First-principles data

crystal  space group  case  functional  calculated energy band gap [eV]  lab value
diamond (C)  -  (111) surface plane, slab thickness 18.6 Å, H-passivated  HSE06@PBE  3.27  bulk C (diamond, Fd-3m): band gap = 5.5 eV (300 K)
orthorhombic ordered Zr0.5Ti0.5O2  #51  -  DFT-LDA  1.94  Zr0.5Ti0.5O2 (alloy, Pbcn): band gap = 3.65 eV (diffuse reflectance at room temperature)
trigonal Mg2YbSb2  #164  -  DFT (PBE)  0.00  -
monoclinic InSc2AlN4  #10  -  HSE06 hybrid DFT  2.58  -
ordered WSe0.5Te1.5  -  2D slab  HSE06 hybrid DFT  0.38  -
monoclinic ordered Ga0.75Al0.25N  #6  -  PBE0@PBE  4.15  Ga0.75Al0.25N (alloy, amorphous): optical gap = 4.1 eV (film, from transmission cutoff near 300 nm, UV-visible transmission)
hexagonal ordered Mo0.5W0.5N (11-20)  #187  d_slab = 7.1 Å  r2SCAN meta-GGA  0.00  -
monoclinic ordered Ga0.75In0.25N  #8  -  r2SCAN meta-GGA  1.28  Ga0.75In0.25N (alloy, P63mc): band gap = 2.55 eV (film, 105 nm, 295 K, optical transmission)
tetragonal GeS2 (110)  #122  d_slab = 9.8 Å  rev-vdW-DF2  1.92  bulk GeS2 (amorphous, glass): optical gap = 3.2 eV (approximate)
InP  -  (110) slab, roughly 8 Å in thickness, outermost P sites occupied by N  PBE0@PBE  0.84  -
tetragonal Ta2ZrC3 (001)  #139  d_slab = 20.3 Å  DFT (PBEsol)  0.00  -
diamond cubic Si  Fd-3m  -  HSE06@PBE  1.15  band gap = 1.11 eV (cubic)
Sn3GeSe4  R3m  -  HSE06 hybrid DFT  0.00  -
tetragonal AgLi (001)  #141  d_slab = 9.1 Å  PBEsol+D3  0.00  -
rhombohedral AlCd (10-10)  #166  d_slab = 5.1 Å  PBEsol+D3(BJ)  0.00  -
orthorhombic GaAlPAs (010)  #26  d_slab = 13.6 Å  HSE06@PBE  1.70  -